Within vdW-DF-cx, perovskite neodymium scandate is found to have an energy of formation of -3.6 eV/atom.
ZnAs2 in P21/c was studied in r2SCAN0, where its energy of formation equals -0.3 eV/atom. In experiments on it, the formation enthalpy is -41.8 kJ/mol (single crystal, 298.15 K).
xenotime holmium orthophosphate was studied in BLYP, where its energy of formation equals -3.1 eV/atom. When HoPO4 (I41/amd) is measured, the formation enthalpy is -1972 kJ/mol (powder, 298.15 K, oxide-melt solution calorimetry).
TiS3 (titanium trisulfide) in No. 11 was studied in BLYP (remark: it relaxed far from the starting structure), where its energy of formation equals -1.0 eV/atom.
Within r2SCAN+U, CrCl2 (chromous chloride) in No. 58 is found to have an energy of formation of -1.3 eV/atom. Experiment gives it a formation enthalpy of -94.5 kcal/mol (orthorhombic, 298 K).
CeWO4Cl in No. 7 was studied in MS2, where its energy of formation equals -2.6 eV/atom.
Within BEEF-vdW, Cs4Ge(P2Se6)2 in Pca21 is found to have an energy of formation of -0.6 eV/atom.
Within PBE+D3, BaCuB2O5 in C2 is found to have an energy of formation of -2.2 eV/atom.
SnGeS3 in No. 14 was studied in SCAN, where its energy of formation equals -0.4 eV/atom.
barium gadolinium niobate double perovskite in No. 87 was studied in DFT-PBE, where its energy of formation equals -3.1 eV/atom.
InCl3 (indium(III) chloride) in No. 12 was studied in DFT (LDA), where its energy of formation equals -1.3 eV/atom. In the lab, InCl3 (C2/m) shows a formation enthalpy of -128.4 kcal/mol (298 K).
KClO4 (potassium chlorate(VII)) in No. 62 was studied in DFT-r2SCAN, where its energy of formation equals -0.7 eV/atom. In experiments on it, the formation enthalpy is -433.46 kJ/mol, or -0.74875 eV/atom (298 K).
PrScO3 in Pnma was studied in r2SCANh, where its energy of formation equals -3.8 eV/atom.
CsNO3 in P31 was studied in r2SCAN+rVV10, where its energy of formation equals -1.1 eV/atom. As measured, CsNO3 (P31) has a formation enthalpy of -121.14 kcal/mol (298 K).
CsCl-type rhodium aluminide was studied in revTPSS, where its energy of formation equals -1.1 eV/atom. In the lab, RhAl (Pm-3m) shows a formation enthalpy of -212.7 kJ/mol (powder, direct synthesis calorimetry).
LuAg2 in I4/mmm was studied in MACE-MPA-0 (a learned potential that was trained on PBE), at its own relaxed structure and not DFT's, where its energy of formation equals -0.4 eV/atom.
Within RPBE, HgCr2S4 in Fd-3m is found to have an energy of formation of -0.5 eV/atom.
CsHoZnTe3 in No. 63 was studied in RPBE, where its energy of formation equals -1.1 eV/atom.
3C-SiC in F-43m was studied in r2SCAN+rVV10, where its energy of formation equals -0.3 eV/atom. In experiments on it, the formation enthalpy is -62.7 kJ/mol (3C, 298 K).
K2SO4 (potassium sulphate) in No. 62 was studied in r2SCAN+D3, where its energy of formation equals -2.1 eV/atom. Experiment gives it a formation enthalpy of -1434 kJ/mol (298 K).
B11 ZrAg was studied in B3LYP, where its energy of formation equals -0.1 eV/atom.
HgIn2Se4 in I-4 was studied in HSE06, corrected for spin-orbit coupling, where its energy of formation equals -0.6 eV/atom.
Within DFT-r2SCAN, CoF2 in P42/mnm is found to have an energy of formation of -2.3 eV/atom. In experiments on it, the formation enthalpy is -157 kcal/mol (298 K).
Within DFT-HSE06, half-Heusler ZrNiSn in F-43m is found to have an energy of formation of -0.8 eV/atom.